DFT results

[r2SCAN meta-GGA] paolovite (Pd2Sn): shear modulus = 22 GPa, Young's modulus = 63 GPa
[r2SCAN meta-GGA] tetragonal AgCdVO4 (space group I-4, No. 82): shear modulus = 8 GPa, Young's modulus = 22 GPa
[r2SCAN meta-GGA] orthorhombic CaBe2O3 (space group Cmc2_1, No. 36): shear modulus = 88 GPa, Young's modulus = 222 GPa
[r²SCAN+rVV10] monoclinic K2Ti6O12S (space group C2/m, No. 12): shear modulus = 48 GPa, Young's modulus = 126 GPa
[DFT (PBE)] TiVAl6 (space group P4/mmm): shear modulus = 95 GPa, Young's modulus = 223 GPa
[r2SCAN meta-GGA] GdZrTaB6 (space group P63/mmc): shear modulus = 212 GPa, Young's modulus = 487 GPa
[r2SCAN meta-GGA] rhombohedral YInF6 (space group R-3, No. 148): shear modulus = 15 GPa, Young's modulus = 24 GPa
[r2SCAN meta-GGA] EuW2Si2C (space group P4/mmm): shear modulus = 114 GPa, Young's modulus = 281 GPa
[r2SCAN meta-GGA] cubic WGa4 (space group Im-3m, No. 229): shear modulus = 72 GPa, Young's modulus = 176 GPa
[r²SCAN+rVV10] monoclinic Tl2Ag3InTe4 (space group P2_1/m, No. 11): shear modulus = 8 GPa, Young's modulus = 22 GPa
[r2SCAN meta-GGA] tetragonal SrEuSe4 (space group P4/nbm, No. 125): shear modulus = 28.1 GPa, Young's modulus = 70 GPa
[r2SCAN meta-GGA] AlB2-type CrB2: shear modulus = 198 GPa, Young's modulus = 461 GPa; vs experiment: shear modulus 175 GPa (single crystal, 300 K, rectangular parallelepiped resonance), Young's modulus 540 GPa
[r2SCAN meta-GGA] tetragonal Eu2AlSiO6 (space group P4/mmm, No. 123): shear modulus = 140 GPa, Young's modulus = 347 GPa
[r2SCAN meta-GGA] ScNi4B (space group P6/mmm): shear modulus = 85 GPa, Young's modulus = 222 GPa
[r2SCAN meta-GGA] tetragonal Cs2CdTiTe4 (space group I-42m, No. 121): shear modulus = 10 GPa, Young's modulus = 25 GPa
[r2SCAN meta-GGA] tetragonal Os3Al4Si (space group P4/mmm, No. 123): shear modulus = 109.2 GPa, Young's modulus = 282 GPa
[r²SCAN+rVV10] TaO2Cl (space group Cmcm): shear modulus = 43 GPa, Young's modulus = 106 GPa
[r²SCAN+rVV10] monoclinic B2O3 (space group P2_1/m, No. 11): shear modulus = 30 GPa, Young's modulus = 71.3 GPa; vs experiment: B2O3 (amorphous): shear modulus 6.9 GPa, Young's modulus 17 GPa
[r2SCAN meta-GGA] orthorhombic SrThO3 (space group Pnma, No. 62): shear modulus = 55 GPa, Young's modulus = 143 GPa
[r2SCAN meta-GGA] monoclinic Re5RuB2 (space group Cm, No. 8): shear modulus = 185.1 GPa, Young's modulus = 477 GPa
[r2SCAN meta-GGA] NaGaH4 (space group I-42m): shear modulus = 9.3 GPa, Young's modulus = 23 GPa
[r²SCAN+rVV10] monoclinic ordered Cs1.5Na0.5Pb4O9 (space group P2/m, No. 10): shear modulus = 14 GPa, Young's modulus = 38 GPa
[r²SCAN+rVV10] vacancy-ordered double perovskite Rb2TiCl6: shear modulus = 10 GPa, Young's modulus = 26 GPa
[r2SCAN meta-GGA] hexagonal MnPtGa (space group P63/mmc): shear modulus = 48 GPa, Young's modulus = 129 GPa
[r2SCAN meta-GGA] V3CAs (space group Cmcm): shear modulus = 86 GPa, Young's modulus = 225 GPa
[r²SCAN+rVV10] spinel Y2CdSe4 (space group Fd-3m, No. 227): shear modulus = 19 GPa, Young's modulus = 51 GPa
[r²SCAN+rVV10] Ba3MnO4 (space group P21): shear modulus = 20 GPa, Young's modulus = 53 GPa
[DFT (PBE)] Li2ZrTeO6 (space group R3): shear modulus = 88 GPa, Young's modulus = 214 GPa
[r²SCAN+rVV10] monoclinic CsTl2VO4 (space group P2_1/m, No. 11): shear modulus = 9 GPa, Young's modulus = 25 GPa
[DFT (PBE)] Mo4CoB3 (space group I4/mcm): shear modulus = 149 GPa, Young's modulus = 383 GPa
[r2SCAN meta-GGA] rhombohedral Be2B6N7 (space group R-3m, No. 166): shear modulus = 297 GPa, Young's modulus = 682 GPa
[DFT (PBE)] monoclinic Re3O8 (space group P2/m, No. 10), spin-paired calculation: shear modulus = 109 GPa, Young's modulus = 281 GPa